DFT results

DFT-PBE gives rhombohedral Ag2Ba2Te2S (R-3m) a volume of 32.2 Å³ per atom.
DFT (r2SCAN) predicts that monoclinic Cu3PtO4 (P2/c) has a net magnetic moment of 0.00 μB per atom.
DFT (r2SCAN) gives monoclinic Sc3Zr5Co4Si8 (Pm) a formation energy of -0.87 eV per atom.
r2SCAN+U gives epsilon-Fe2O3 a net magnetic moment of 0.00 μB per atom. In experiments on Fe2O3 (Pna21), the saturation moment per atom is 0.09378 μB (nanostructure, 5 K, SQUID magnetometry).
hybrid DFT (HSE06) predicts that hexagonal K2NaZn3P3 (P-6m2) has a formation energy of -0.50 eV per atom.
r2SCAN+U gives tetragonal Ba2La2Mn4O11 (I4/mmm) a volume of 13.0 Å³ per atom.
r2SCAN+U gives monoclinic FeVO3F (Cc) a formation energy of -2.26 eV per atom.
r2SCAN+U gives AlV2O4 (I41/amd) a spin polarisation of a current along its best direction of 89 %, a largest altermagnetic splitting of 0.98 eV and a mean altermagnetic splitting of 0.094 eV.
r2SCAN+U gives triclinic CuFe2TiO6 (P1) a density of 5.16 g/cm³.
r2SCAN+U predicts that Ba2Fe2O5 (C2/m) has a net magnetic moment of 0.00 μB per atom.
DFT (r2SCAN) predicts that orthorhombic SrCa2Ti2O7 (Cmc2_1) has a formation energy of -3.40 eV per atom.
hybrid DFT (HSE06) gives rhombohedral LiErS2 (R-3m) (remark: 4f levels left out) a calculated least direct gap of 3.52 eV.
r2SCAN+rVV10 predicts that trigonal KH2F3 (P3_121) has a net magnetic moment of 0.00 μB per atom.
r2SCAN with spin-orbit coupling gives monoclinic NaBiS2 (C2) a spin splitting at the valence edge in r2SCAN of 101 meV, a spin splitting at the conduction edge in r2SCAN of 89 meV and a valley splitting of the valence edge in r2SCAN of 0.000 meV.
r2SCAN+U predicts that orthorhombic NaMnSbO4 (Imma) has a volume of 12.6 Å³ per atom.
HSEsol gives monoclinic CsTaBr6 (C2/c) a net magnetic moment of 0.00 μB per atom.
DFT-PBE predicts that tetragonal Ta2RuB2 (P4/mnc) has a volume of 11.9 Å³ per atom.
hybrid DFT (HSE06) gives CsTaSe3 (Cmc21) a calculated least direct gap of 0.46 eV.
r2SCAN with spin-orbit coupling gives tetragonal HgTl2SiPo4 (I-42m) a band gap with spin-orbit coupling in r2SCAN of 0.00 eV.
r2SCAN+D4 gives hexagonal SbCl3F2 (P6_3/mmc) a net magnetic moment of 0.00 μB per atom.
DFT (r2SCAN) gives Cu3CdMn4O12 (Im-3) a largest atomic moment of 2.42 μB, a magnetisation of 0.57 T and a lead of parallel spins over the best other order of 15 meV per magnetic atom.
r2SCAN+U gives ZnMnFeF6 (P42nm) a largest altermagnetic splitting of 0.36 eV, a mean altermagnetic splitting of 0.064 eV and a lead of the best altermagnetic order over the best other of 0.9 meV per magnetic atom.
DFT (r2SCAN) predicts that La3RuSn6 (Cmcm) has a density of 7.39 g/cm³, an energy above competing phases of -4 meV/atom, a cohesive energy of 4.47 eV/atom and a states at Fermi level of 0.52 per eV per atom.
DFT (r2SCAN) predicts that hexagonal PaNiSi (P6_3/mmc) has a calculated band gap of 0.00 eV.